Simulation summary

With SevenNet-l3i5 (machine-learned potential), we obtain for InAuSe (P4/mmm) a lowest zone-centre optic mode frequency (negative when imaginary) of -29.62 cm⁻¹. With LDA, we obtain for Fe2Co2N (P4/mmm) (+0.8% biaxial strain in the (001) plane) a near-Fermi-level density of states (DOS, window half-width ≈ 0.2 eV) of 1.060 states/eV per atom, a degree of spin polarisation around EF of -24.48 % and a maximum spin magnetic moment on a single atom of 2.219 μ_B. Calculations on CrFeCuIn (P4mm) (at 4 GPa) with PBEsol (remark: not the ground state) yield a near-Fermi-level density of states (DOS, window half-width ≈ 0.2 eV) of 0.924 states/eV per atom, an average vF of 1.910 10⁵ m/s, a degree of spin polarisation around EF of -15.41 % and a maximum spin magnetic moment on a single atom of 2.583 μ_B. In experiments on unstrained WMoS4 (alloy, P63/mmc), the smallest direct gap is 1.85 eV (photoluminescence). Calculations on WMoS4 (P-6m2) (+1.5% uniaxial strain along [0001]) with r²SCAN+D3(BJ) yield a theoretical lowest direct bandgap of 1.590 eV. Calculations on Hf4AlN3 (P63/mmc) with MACE-MPA-0 (machine-learned potential) yield a lowest zone-centre optic mode frequency (negative when imaginary) of 36.20 cm⁻¹. With SevenNet-0 (machine-learned potential), we obtain for ZrCoAs (P42/mmc) an energy per atom referenced to the F-43m atomic arrangement of 245.6 meV atom⁻¹. Experiment gives Ge (diamond cubic, Fd-3m) at ambient pressure a density of 5.36 g/cm³. With LDA, we obtain for Ge (C2/m) (pressurized to 1.5 GPa) a density of 6.814 g cm⁻³, a ⟨dNN⟩ of 2.845 angstrom and a shortest distance between germanium and a neighbouring atom of 2.845 angstrom. Calculations on ZnGa6SiN8 (Pm) (at the lattice parameters of ZnIn6SiN8) with HSE06 (remark: doubtful: the step to a band edge, which was taken from another method's bands, may not hold here) yield a theoretical band gap of 1.46 eV. Calculations on Ce2SnPbO6 (R3) (under biaxial strain of +3% in the (0001) plane) with PBEsol yield a lattice constant a of 6.359 angstrom, a c-axis length of 14.58 angstrom, a density of 6.851 g cm⁻³, a ⟨dNN⟩ of 2.223 angstrom, a distance from oxygen to the closest atom in its first coordination shell of 2.198 angstrom and a first-shell O bond distance (max.) of 2.358 angstrom. With PET-OMAD-S (machine-learned potential), we obtain for Sc6AlInN8 (P2/m) (uniaxial ε_[010] = +1%, ε⊥ = 0) an E_strain of 1.359 meV atom⁻¹ and an axial stress under uniaxial loading (tensile positive) of 3.910 GPa. With PBE, we obtain for WS3 (P6/mmm) (pressurized to 6 GPa) a near-Fermi-level density of states (DOS, window half-width ≈ 0.4 eV) of 0.525 states/eV per atom. With r2SCAN, we obtain for Sc2TaVO8 (I-4) (-1.5% biaxial strain in the (001) plane) an effective mass of electrons of 3.37 mₑ. With PBEsol, we obtain for SnOSe (P213) a density of 6.908 g cm⁻³, a ⟨dNN⟩ of 2.329 angstrom, a lattice constant a of 5.901 angstrom and an average distance from the Sn site to its 3 nearest neighbors of 2.150 angstrom. With PET-OMat-S (machine-learned potential), we obtain for Hf3CN2 (Immm) an average volume per atom of 12.0 A^3/atom. Calculations on MnFeNi6 (Cmmm) with r2SCAN yield an average volume per atom of 11.0 A^3/atom. With rSCAN, we obtain for GeSi7 (Pmm2) (at 2 GPa) an average volume per atom of 20.0 A^3/atom.